compound  space group  case  theory  volume [Å³/atom]  measured
Sr2TiNbO6  P4/mmm  +1.5% uniaxial strain along [100]  GGA-PBEsol  12.5  -
MgCdSnO3  P3m1  -  GGA-PBEsol  15.3  -
orthorhombic KRbFBr  Pmmm  P = 2 GPa  GGA-PBEsol  24.5  -
rhombohedral ordered Cd0.5Zn0.5SiO3  R3  +1.5% uniaxial strain parallel to [1-100]  PET-OMAD-S (machine-learned potential)  9.8  -
tetragonal ordered SnPbSe1.5Te0.5  P4/mmm  -  GGA-PBEsol  28.8  -
orthorhombic ordered AlP0.75As0.25  Amm2  under biaxial strain of -1% in the (001) plane  PET-MAD-S 1.6 (machine-learned potential)  20.9  -
beta1-NiZn  P4/mmm  -  GGA-PBEsol  11.5  volume = 12.19 Å³/atom (diffraction)
Ba2PtH6  Cmce  -  GGA-PBEsol  13.9  -
orthorhombic vanadium diselenide  Imma  -  GGA-PBEsol  33.5  -
fluorite-type PtGa2  Fm-3m  -  GGA-PBE  18.1  volume = 17.21 Å³/atom (diffraction)
tetragonal VMoS5  I4mm  -  GGA-PBEsol  29.5  -
trigonal In4NI  P3m1  -  rev-vdW-DF2  24.6  -
Ge2BiSb3Te8  Pm  -1% biaxial strain in the (001) plane  rev-vdW-DF2  31.3  -
monoclinic ordered GeSe0.75Te0.25  Pm  -  rev-vdW-DF2  24.9  -
orthorhombic WTaIrPt  Pmm2  P = 8 GPa  r2SCAN meta-GGA  15.2  -
HfZrNb2O8  C222  -  MACE-MPA-0 (machine-learned potential)  13.9  -